Computed values

compound  symmetry  system  theory  result  experiment
silicon(IV) fluoride  I-43m, cubic  -  HSE06  theoretical least direct gap 11.13 eV  -
Cu2FeI4  I-42m  -  r2SCAN+U  theoretical least direct gap 1.93 eV  -
half-Heusler NbRuSb  F-43m  -  HSE06  theoretical least direct gap 2.33 eV  -
Zn3Mo2O9  Cmcm  no spin  r2SCAN  theoretical least direct gap 3.35 eV  -
magnesium cadmium selenide Mg2CdSe3  Cc, monoclinic  -  HSE06  theoretical least direct gap 2.85 eV  -
n = 3 Ruddlesden–Popper Sr4Ti3O10  -  -  HSE06  theoretical least direct gap 3.71 eV; theoretical band gap with spin-orbit coupling 3.36 eV  Sr4Ti3O10 (I4/mmm): band gap 3.39 eV (film, 49.3 nm, in the basal plane, ellipsometry and reflectivity)
niobium vanadium oxide NbVO5  Pnma, orthorhombic  -  HSE06  theoretical least direct gap 3.31 eV; theoretical band gap with spin-orbit coupling 3.26 eV  -
yttrium aluminum nitride YAl3N4  Cm, monoclinic  -  HSE06  theoretical least direct gap 4.28 eV  -